First-principles data

formula, space group, system, theory, remark, calculated band gap [eV], experiment
wurtzite MgO, #186, at the lattice parameters of ZnO, PBE0@PBE, -, 6.01, "unstrained MgO (phase not stated): band gap = 7.8 eV (bulk value, approximate)"
Cu₂ZnSnS₄, #121, -1.6% [001] uniaxial strain, revPBE+D3(BJ), -, 0.18, -
Pb₈SeTe₇, #12, +0.8% [010] uniaxial strain, LDA, -, 0.43, -
Cd₂GeSiO₆, #146, -, HSE06@PBE, -, 3.67, -
Cs₂SnI₆ double perovskite, -, -, HSE06@PBE, -, 0.96, -
Ba₃Ti₂SnO₉, #123, at 4 gigapascals, PBE, -, 1.84, -
GeSb₂S₄, #160, -, rVV10, -, 0.21, -
PdNiGe2, Pmn21, "+1% uniaxial strain along [001], other dimensions held", LDA, -, 0.00, -
Pb₃C₂Ge, #156, +4.5% [0001] uniaxial strain, PBE, -, 0.00, -
TiZr2NbSi4, Pmmm, -1.2% biaxial strain in the (001) plane, PBEsol, -, 0.00, -
WMoS₂Se₂, #187, "uniaxial strain ∥ [1-100]: +1.5%, transverse dimensions constant", GW (G₀W₀@PBE), doubtful, 1.06, "WMoS2Se2 (alloy, P63/mmc): optical gap = 1.74 eV (nanostructure, UV-Vis absorbance)"
Sc₂InAlO₆, #146, -, HSE06, -, 5.60, -